DFT results

compound & space group & system & method & remark & result & measured \\
\hline
HfZr4Ga intermetallic & P4/mmm & - & r2SCAN meta-GGA & - & D_calc 7.810 g/cm³; ⟨d_NN⟩ 3.052 Å; lattice constant a 3.169 Å; c 12.98 Å; average of the 12 shortest interatomic distances from the Ga site 3.016 Å & - \\
Ti2NbSi2 (titanium niobium silicide) & P4/mbm & under uniaxial strain of +3% in the [110] direction & WC & - & V/N 15.4 Å³ per atom & - \\
CdZn5S3Te3 & P3m1 & - & DFT (PBEsol) & - & V/N 24.3 Å³ per atom & - \\
CaGa2Se4 (calcium selenogallate) & P-42m & - & r²SCAN+D3(BJ) & doubtful & harmonic mean of the directional hole effective masses 1.109 m0 & - \\
PbSnSSe & P2/m & -1.6% biaxial strain in the (010) plane & DFT (PBEsol) & without LO-TO splitting & highest-frequency Γ mode without LO–TO splitting 210 cm-1 & - \\
wurtzite SiGe & P6_3mc & under 6 GPa pressure & ωB97X & - & theoretical E_gap 5.16 eV & Si0.5Ge0.5 (alloy, amorphous): optical gap 1.43 eV (film, hydrogenated a-Si,Ge:H, about 50 at.% Ge, magnetron sputtered, Tauc plot) \\
CuLu3Sb2Te2 & P-4m2 & - & SOGGA & - & formation enthalpy -0.41 eV/atom & - \\
Ga5Al2P3Sb4 & R3m & biaxially strained by -1.5% in the (0001) plane & r2SCAN meta-GGA & - & theoretical E_gap 0.00 eV & - \\
Y2HfTiN2O4 & C2 & - & HSE06 hybrid DFT & - & formation enthalpy -2.94 eV/atom & - \\
NiGa2Se4 (nickel gallium selenide) & I-4 & - & DFT (PBEsol) & - & formation enthalpy -0.39 eV/atom & - \\
Pb3SrTa2O9 (lead strontium tantalum oxide) & P6_3/m & - & DFT (PBEsol) & - & B_0 91 GPa & - \\
MoPdNi2Ge2 (molybdenum palladium nickel germanide) & P4mm & under uniaxial strain of -1.5% in the [001] direction & SevenNet-l3i5 (machine-learned potential) & - & energy difference ΔE with respect to the unstrained lattice 1.556 meV/atom; tension-positive uniaxial stress -2.416 GPa & - \\
CdAu2Al intermetallic & Cm & - & r2SCAN meta-GGA & - & average of the 13 shortest interatomic distances from the Cd site 3.023 Å & - \\
Zr2RuZn intermetallic & P4/mmm & - & DFT-LDA & doubtful & ⟨v_F⟩ 3.307 10⁵ m/s & - \\
MgPb4Se5 (magnesium lead selenide) & C2/m & - & r2SCAN meta-GGA & - & formation enthalpy -0.81 eV/atom & - \\
Sc2ZnSnO6 (scandium zinc tin oxide) & R3 & under uniaxial strain of -1% in the [0001] direction & r2SCAN meta-GGA & - & ε(0) 16.5 & - \\
KCo2P2 (potassium cobalt phosphide) & I4/mmm & - & DFT-LDA & - & DOS within ~0.2 eV of E_F 0.409 states/eV per atom & - \\
Sc2InAlGaN5 & Cm & - & GW (G0W0 from HSE06) & - & theoretical E_gap 3.32 eV & - \\
Ru2CuAl3 intermetallic & Cmmm & in the unit cell of Ru2AuAl3 & DFT (PBEsol) & - & DOS within ~0.2 eV of E_F 0.340 states/eV per atom & - \\
NbV2Au3 intermetallic & P4/mmm & - & r2SCAN meta-GGA & - & ρ_ab (phonon-limited, 300 K) 21.26 μΩ cm; phonon contribution to the c-axis resistivity at 300 K 33.04 μΩ cm; electron-phonon coupling constant λ 0.615; electron mean free path at 300 K 4.232 nm & - \\
SrMgPtGe2 (strontium magnesium platinum germanide) & I-4m2 & biaxially strained by +2.25% in the (001) plane & HSE12 & without LO-TO splitting & highest-frequency Γ mode without LO–TO splitting 280 cm-1 & - \\
B-tantalum pentoxide & - & under 3 GPa pressure & PET-OMAD-S (machine-learned potential) & - & V/N 11.7 Å³ per atom & Ta2O5 (Pmmm) at ambient pressure: volume 12.73 Å³/atom (diffraction) \\
Sc2ZrGa intermetallic & Pmmm & - & PET-OMat-S (machine-learned potential) & - & B_0 67 GPa & - \\
InGaSe2I2 & Cm & biaxially strained by +0.75% in the (010) plane & HSE06+D3(BJ) & - & V/N 31.6 Å³ per atom & - \\